First-principles data

Crystal & Space group & Case & Theory & Remark & Mean atomic volume [Å³/atom] & observed \\
\hline
La2MoWN6 & Pm & - & SevenNet-l3i5 (machine-learned potential) & doubtful & 14 & - \\
BaBiAsO6 & P312 & - & r2SCAN meta-GGA & - & 16 & - \\
CdInPSe & R3m & - & SG4 & - & 27 & - \\
Zn2SnSeS3 & Cm & - & PET-OMat-S (machine-learned potential) & - & 24 & - \\
Fe2Rh6Al3Ga & I4mm & - & r2SCAN meta-GGA & - & 13 & - \\
Ni5SiAs & P4/mmm & uniaxial [001] strain of -1% & SCAN+rVV10 & - & 11 & - \\
silicon carbide & Imm2 & - & CHGNet 0.3.0 (machine-learned potential) & - & 11 & SiC (R3m): volume 10.33 Å³/atom (diffraction) \\
ScAl2N3 & P-6m2 & - & r2SCAN meta-GGA & - & 11 & - \\
Ti2RhAl3 & P3m1 & - & MS0 & - & 16 & - \\
KLiCdS2 & P2/c & - & r2SCAN meta-GGA & - & 26 & - \\
Ba3CaBe2N4 & Amm2 & - & r2SCAN meta-GGA & - & 19 & - \\
MoRh2Zn & Pmmm & - & optB86b-vdW & - & 14 & - \\
CuIn & P6_3/mmc & - & DFT-LDA & - & 17 & - \\
Hf6Nb2MoIn3 & Cmmm & - & r2SCAN meta-GGA & - & 21 & - \\
Cd2Be2S3Se & R3m & uniaxial [1-100] strain of -1% & MACE-MPA-0 (machine-learned potential) & - & 21 & - \\
HfAg2Au & I4/mmm & - & DFT (PBEsol) & - & 17 & - \\
RbScGeCl6 & P312 & - & GAM & - & 32 & - \\
YCuNiGe2 & I-4m2 & - & r2SCAN meta-GGA & - & 16 & - \\
Mg2Cd3Se2Te3 & Imm2 & at 4 GPa & r2SCAN meta-GGA & - & 29 & - \\
mercuric fluoride & Fm-3m & - & DFT (PBEsol) & - & 14 & volume 14.17 Å³/atom (diffraction) \\
Ba2NiN2 & Fmmm & - & PBE0 & - & 22 & - \\
Cd3SSe2 & Cc & - & M06-SX & - & 27 & - \\
CaRh3GaGe & P-6m2 & - & r2SCAN meta-GGA & - & 17 & - \\
Cu2CoGeSe4 & I-42m & - & DFT (PBEsol) & - & 21 & - \\